DFT results

Q: What does HSE06+BSE give for Al1 O6 Sc1 Y2 [C2/m]?
A: The refractive index at 589 nm including excitonic effects is 2.082.

Task: estimate the GFN1-xTB (tight binding) result for Be1 Te1 [P42/mnm].
Answer: total energy per atom referenced to the zinc-blende (B3) structure 102.1 meV per atom

Q: What does DFT (PBEsol) give for Cu2 La4 O1 [I4/mmm]?
A: The C33 is 102.5 GPa, the C44 is 15.20 GPa, the VRH Poisson's ratio is 0.349, the longitudinal sound velocity v_l (polycrystalline) is 3.781 km s⁻¹, the polycrystalline transverse sound velocity is 1.822 km s⁻¹ and the θ_D from the mean sound velocity is 209.9 K.

Task: estimate the EAM (force field) result for Ta2PtAg3 [R-3m] (remark: without LO-TO splitting).
Answer: highest Γ-point phonon frequency 296 cm⁻¹

Task: estimate the hybrid DFT (HSE06) result for Ge1 Sc2 Se4 [R3m] (remark: doubtful: it includes the strain energy of another functional's geometry).
Answer: formation energy from the elements -1.39 eV/atom

Task: estimate the DFT (PBEsol) result for Al1 K1 Te2 [I-42d] (remark: without LO-TO splitting).
Answer: highest Γ-point phonon frequency 332 cm⁻¹

Task: estimate the optB88-vdW result for Rh3 Ti1 [Pm-3m] (uniaxially strained by -3% along [001]).
Answer: volume per atom 14.1 Å³/atom
Experimentally, unstrained Rh3 Ti1 (Pm-3m) has a volume of 13.96 Å³/atom (diffraction).

Q: What does DFT (r2SCAN) give for MgZnCdSe3 [P21]?
A: The longitudinal sound velocity v_l (polycrystalline) is 4.143 km s⁻¹, the polycrystalline transverse sound velocity is 2.034 km s⁻¹ and the θ_D from the mean sound velocity is 230.0 K.

Q: What does hybrid DFT (HSE06) give for As1 Ca2 Mg1 P1 [Cmc21] (under biaxial strain of +0.8% in the (010) plane)?
A: The computed direct band gap is 2.270 eV.

Q: What does PET-MAD-S 1.6 (machine-learned potential) give for Al1 C1 Nb2 [Cm]?
A: The volume per atom is 14.5 Å³/atom.

Q: What does DFT (r2SCAN) give for C2 Si1 Zr1 [P3m1]?
A: The formation energy from the elements is -0.14 eV/atom.

Q: What does BEEF-vdW give for Ca1 Ga4 Zn2 [I4/mmm]?
A: The volume per atom is 19.8 Å³/atom.

Q: What does DFT (PBEsol) give for Be4TeSe3 [Amm2]?
A: The highest zone-center phonon frequency of the computed cell is 567.7 cm⁻¹ and the energy relative to the composition-weighted average of BeSe and BeTe in their P42/mnm forms is 27.07 meV per atom.

Task: estimate the DFT (r2SCAN) result for Na2Bi2O2SSe [P4mm] (-1.5% uniaxial strain along [001]).
Answer: ΔE vs. the undeformed cell 1.027 meV per atom and longitudinal stress in uniaxial tension (+) or compression (−) -1.140 GPa

Q: What does hybrid DFT (HSE06) give for A15 Zr3Sn [Pm-3n]?
A: The computed band-gap energy is 0.00 eV.
Measurements on it find a band gap of 0 eV (A15, a metal, no gap).

Q: What does DFT (PBEsol) give for ordered NbGa0.5Al1.5 [R-3m] (3 GPa) (remark: without LO-TO splitting)?
A: The highest Γ-point phonon frequency is 557 cm⁻¹.

Task: estimate the PBEsol+DMFT result for WC-type NbN [P-6m2].
Answer: maximum PM-phase persistent d-shell moment 0.031 μ_B and largest instantaneous d-shell magnetic moment 1.567 μ_B

Q: What does PET-MAD-S 1.6 (machine-learned potential) give for Bi1 Ca2 Cl1 [R-3m]?
A: The formation energy from the elements is -1.58 eV/atom.

Task: estimate the DFT (PBEsol) result for ScAgOSe [P4/nmm] (remark: doubtful).
Answer: hole eff. mass (directional harmonic avg.) 0.538 mₑ

Task: estimate the OFR2 result for Ag1 Au1 Sc1 [I4mm] (uniaxially strained by -1% along [110]).
Answer: volume per atom 17.9 Å³/atom

Task: estimate the r2SCAN+D3(BJ) result for wurtzite-derived Mg2PN3 (uniaxially strained by -1% along [001]).
Answer: computed band-gap energy 4.41 eV
In the lab, unstrained Mg2PN3 (Cmc21) shows a band gap of 5.3 eV (powder, N K-edge X-ray emission and absorption spectroscopy).

Q: What does DFT (r2SCAN) give for Cu2 Mg1 S3 Se1 Si1 [Cm]?
A: The formation energy from the elements is -0.80 eV/atom.

Q: What does DFT (PBEsol) give for As2 Hf1 Ru2 [I4/mmm]?
A: The computed band-gap energy is 0.00 eV.

Task: estimate the DFT (PBEsol) result for Mo3 Ni1 [Cmmm].
Answer: electron-phonon resistivity at 300 K 14.7 micro-ohm cm